triclinic C₄H₈N₁₀O₈ (P1̄), external pressure of 3 GPa
functional: r2SCAN+D3(BJ)
volume: 8.5 Å³/atom
experimental value: C4H8N10O8 (P-1) at ambient pressure: volume = 9.79 Å³/atom (296 K, diffraction)